Q: What does PBEsol+SOC give for MgGdAg (P-62m) (remark: not the ground state)?
A: The magnetic moment is 2.44 μB/atom.

Q: What does MS-PBEl give for neutral interstitial indium (In_i) in In5PdZr (P4/mmm) (28-atom host supercell)?
A: The density of states within about 0.4 eV of the Fermi level is 0.477 states/eV per atom.

Q: What does DFT-LDA give for substitutional antimony on the magnesium site (Sb_Mg) in Hg2Cd2MgS5 (I-4m2) (sublattice concentration 1/5) (remark: doubtful: it includes the strain energy of another functional's geometry)?
A: The substitution energy is 4.32 eV.

Q: What does r2SCAN meta-GGA give for a neutral phosphorus-on-antimony antisite defect (P_Sb) in In3PSb2 (P-3m1) (24-atom host supercell)?
A: The mean outward shift of the defect site's first shell of neighbours is -0.251 Å and the largest shift of a host atom is 0.284 Å.

Q: What does r2SCAN+D3(BJ)-ATM give for the (010) surface of Y2ZnSn (P21/m) (4.2 Å film)?
A: The work function is 3.16 eV.

Q: What does DFT-LDA give for HgGeO3 (R-3c) (remark: doubtful: the gap is so narrow that the bands may be crossed or inverted)?
A: The theoretical band gap is 0.05 eV.

Q: What does DFT (PBEsol) give for substitutional molybdenum on the gold site (Mo_Au) in In2Au (Fm-3m) (sublattice concentration 1/8) (remark: doubtful)?
A: The substitution energy is 2.53 eV.

Task: estimate the PET-OMat-S (machine-learned potential) result for the (010) facet of In4PdIrBa2 (Amm2) (slab thickness = 9.0 Å).
Answer: surface energy 0.69 J/m2

Q: What does r2SCAN meta-GGA give for a neutral missing cesium atom (Va_Cs) in VCsSe3 (C222_1) (40-atom host supercell)?
A: The mean outward shift of the defect site's first shell of neighbours is -0.001 Å and the largest shift of a host atom is 0.055 Å.

Q: What does HISS give for the (001) facet of Co4MgGe6 (I-42m) (slab thickness = 12.9 Å)?
A: The density of states within about 0.2 eV of the Fermi level is 0.161 states/eV per atom.

Task: estimate the r2SCAN meta-GGA result for a neutral missing aluminum atom (v_Al) in AlGa4La5 (P4/mmm) (40-atom host supercell).
Answer: density of states within about 0.4 eV of the Fermi level 0.661 states/eV per atom

Task: estimate the HSEsol result for a neutral missing platinum atom (v_Pt) (site 1 of 3) in AlPt4La2Ge3 (P-4m2) (30-atom host supercell).
Answer: density of states within about 0.4 eV of the Fermi level 0.410 states/eV per atom

Task: estimate the rev-vdW-DF2 result for BiNi2S (Pmma).
Answer: density of states within about 0.2 eV of the Fermi level 0.610 states/eV per atom

Q: What does HSE06 hybrid DFT give for Pr2BiO2 (I4/mmm)?
A: The density of states within about 0.2 eV of the Fermi level is 0.130 states/eV per atom, the spin polarisation near the Fermi level is 4.64 % and the largest spin moment on one atom is 1.879 μB.

Q: What does DFT (PBEsol) give for 2H-CuScO2?
A: The lattice constant a is 3.203 Å and the lattice constant c is 11.28 Å.
Experiment gives it a = 3.216, c = 11.407 Å (100 K, diffraction).

Task: estimate the MACE-MPA-0 (machine-learned potential) result for Mg3HfNi4 (P4/mmm).
Answer: elastic constant C44 55.80 GPa, Poisson's ratio (Hill average) 0.295, longitudinal speed of sound in a polycrystal 4.571 km/s, transverse speed of sound in a polycrystal 2.466 km/s and elastic Debye temperature 333.4 K

Task: estimate the DFT-LDA result for a two-dimensional crystal of β-TeI (thickness of 2 layers).
Answer: cleavage energy 0.29 J/m2

Task: estimate the HISS result for S substituting for Br in a sheet of RhTeBr (1 in 12) (remark: doubtful).
Answer: ionization potential 6.36 eV

Task: estimate the PET-MAD-S 1.6 (machine-learned potential) result for a neutral rhodium-on-germanium antisite defect (Rh_Ge) in Ga2Rh2Ge (P-3m1) (30-atom supercell, referenced to the pure elements).
Answer: formation energy 1.17 eV

Q: What does HSE06 hybrid DFT give for the (010) facet of Sn2Au2CuAg (Cmme) (slab thickness = 19.9 Å) (remark: doubtful: it includes the strain energy of another functional's geometry)?
A: The surface energy is 0.74 J/m2.

Q: What does PET-OMat-S (machine-learned potential) give for substitutional manganese on the gallium site (Mn_Ga) in zinc-blende GaN (sublattice concentration 1/16)?
A: The substitution energy is 1.63 eV.

Q: What does DFT-LDA give for AuNb8 (I4/mmm)?
A: The theoretical band gap is 0.00 eV.

Task: estimate the HSE06 hybrid DFT result for the (100) facet of marcasite-type NiSe2 (Pnnm) (slab thickness = 9.7 Å).
Answer: work function 5.19 eV

Task: estimate the HSE06 hybrid DFT result for substitutional zirconium on the titanium site (Zr_Ti) in Ti3Se4 (P6_3/m) (sublattice concentration 1/12) (remark: doubtful: the average over energy may be far from the value at the Fermi level itself, and can even change the other way).
Answer: density of states within about 0.4 eV of the Fermi level 0.359 states/eV per atom